Simulation summary

At the MEAM (force field) level, fcc Cu (at 4 GPa) shows a volume of 11.5 Å³ per atom. When Cu (Fm-3m) at ambient pressure is measured, the volume is 11.81 Å³/atom (diffraction).
At the PBE+U level, Fe₅B₃O₉F in Cm, No. 8 shows a lattice constant a of 7.802 Å, a lattice constant b of 15.57 Å, a lattice constant c of 3.208 Å and a β of the conventional cell of 100.2 °.
At the DFT-LDA level, TaNb₃Co₈ in R3m, No. 160 (remark: doubtful: it includes the strain energy of another functional's geometry) shows a formation energy of -0.25 eV per atom.
At the r2SCAN meta-GGA level, GaB₂As₃ in P3m1, No. 156 (on the lattice of AlB2As3) shows a shear modulus (Hill average) of 84.17 GPa, a Young's modulus (Hill average) of 198.7 GPa, an elastic constant C11 of 217.2 GPa, an elastic constant C12 of 42.84 GPa and an elastic constant C13 of 37.78 GPa.
According to SevenNet-l3i5 (machine-learned potential), Ge₃Si₇ in Cm, No. 8 (-2.4% uniaxial strain along [010], other dimensions held) has an energy relative to the unstrained cell of 5.801 meV/atom and a uniaxial stress, positive in tension of -3.651 GPa.
At the PET-MAD-S 1.6 (machine-learned potential) level, InGaAlSb₃ in Imm2, No. 44 (+1% uniaxial strain along [001]) shows an energy relative to the unstrained cell of 0.415 meV/atom and a uniaxial stress, positive in tension of 0.436 GPa.
At the MACE-MPA-0 (machine-learned potential) level, Zr₂HfSiO₈ in Cmmm, No. 65 shows a shear modulus (Hill average) of 95.07 GPa and a Young's modulus (Hill average) of 246.1 GPa.
At the Stillinger-Weber (force field) level, Cd₃ZnS₄ in P4̄3m, No. 215 shows a lowest optical phonon at the zone centre (negative if imaginary) of 130.3 cm⁻¹.
According to MACE-MPA-0 (machine-learned potential), Mo2RuCo in P3m1 has a volume of 14.1 Å³ per atom.
At the SevenNet-0 (machine-learned potential) level, ScAg₂ in I4/mmm, No. 139 shows a volume of 19.2 Å³ per atom.
According to PBEsol0, CsBiO₂ in C2/c, No. 15 (on the lattice of RbBiO2) has a computed band gap of 3.87 eV.
At the DFT-LDA level, InBP₂ in P3m1, No. 156 shows a density of states within about 0.2 eV of the Fermi level of 0.143 states/eV per atom.
According to DFT (PBE), a sheet of ZrTiS₂Se₂ (+0.5% uniaxial strain in its plane, at right angles to a shortest lattice vector) has an electron affinity of 5.52 eV.
At the DFT (PBE) level, MgCdZn4O6 in P2/m (+1.6% biaxial strain in the (001) plane) shows a volume of 10.9 Å³ per atom.
At the DFT-LDA level, Pt₇Ge₂Si₂ in P3m1, No. 156 (on the lattice of Co7Ge2Si2) shows a density of states within about 0.4 eV of the Fermi level of 0.247 states/eV per atom.
According to DFT (PBEsol), Hf₂Mo₂CN in Cmmm, No. 65 has a formation energy of -0.73 eV per atom.
According to rSCAN, Sc₂InGaO₆ in R3, No. 146 (remark: doubtful: it includes the strain energy of another functional's geometry) has a formation energy of -2.88 eV per atom.
According to SevenNet-0 (machine-learned potential), YFeO₃ in Pm3̄m, No. 221 has a volume of 11.7 Å³ per atom. In experiments on YFeO3 (Pnma), the volume is 11.19 Å³/atom (diffraction).
According to DFT (PBE), CaSnZr₂O₆ in P4/mmm, No. 123 has a density of 5.063 g/cm³, a mean distance to the nearest neighbour of 2.239 Å, a lattice constant a of 4.152 Å, a lattice constant c of 8.317 Å and a mean distance from the Ca site to its 12 nearest neighbours of 2.898 Å.
According to DFT (PBE), LaZnSbO in P4/nmm, No. 129 has an elastic constant C44 of 9.70 GPa, a Poisson's ratio (Hill average) of 0.341, a longitudinal speed of sound in a polycrystal of 3.656 km/s, a transverse speed of sound in a polycrystal of 1.796 km/s and an elastic Debye temperature of 215.1 K.
At the r2SCAN+rVV10 level, graphite (C) in P6₃/mmc, No. 194 (+3% biaxial strain in the (0001) plane) shows an energy relative to the unstrained cell of 58.79 meV/atom and a mean in-plane stress, positive in tension of 33.50 GPa.
At the DFT (PBEsol) level, Li₄BaMgSi₂ in Pmm2, No. 25 (-1.2% biaxial strain in the (100) plane) (remark: doubtful: the average over energy may be far from the value at the Fermi level itself, and can even change the other way) shows a density of states within about 0.2 eV of the Fermi level of 0.160 states/eV per atom.
According to r2SCAN meta-GGA, Pt₃PdGeSi₃ in Pm, No. 6 (-1.5% biaxial strain in the (100) plane) has a volume of 15.2 Å³ per atom.
At the DFT (PBE) level, TiAs in Fm3̄m, No. 225 (-3% biaxial strain in the (001) plane) (remark: without LO-TO splitting) shows a highest zone-center phonon of 314 cm⁻¹.
At the GW (G₀W₀@PBE) level, wurtzite GaN shows a computed smallest direct gap of 3.120 eV. In experiments on it, the band gap is 3.4 eV (bulk).
According to PBE+D3(BJ), TiAsCl in P3m1 (remark: doubtful) has an electron effective mass of 4.12 electron masses.
At the PBEsol+D3(BJ) level, Ga₂Al₂AsP₃ in Fmm2, No. 42 shows an electron effective mass of 0.34 electron masses.
At the SevenNet-0 (machine-learned potential) level, Ta₂W₂CN₃ in Imm2, No. 44 (+1.2% uniaxial strain along [100]) shows an energy relative to the unstrained cell of 1.706 meV/atom and a uniaxial stress, positive in tension of 4.161 GPa.
According to r2SCAN+D3(BJ), Sn₃MoS₈ in P6̄m2, No. 187 has a formation energy of -0.40 eV per atom.
According to SCAN, PbSe in Cmcm (remark: doubtful: it includes the strain energy of another functional's geometry) has an energy relative to the rocksalt structure of 37.98 meV/atom.
According to DFT (PBE), oldhamite (CaS) (-1.5% biaxial strain in the (001) plane) has a lowest optical phonon at the zone centre (negative if imaginary) of 202.3 cm⁻¹, a mean electronic relative permittivity of 5.081, a long-wavelength refractive index (mean over directions) of 2.254 and a birefringence (extraordinary less ordinary index) of -0.013.
According to DFT (PBEsol), Li2NbOsO6 in R-3 has a volume of 10.4 Å³ per atom.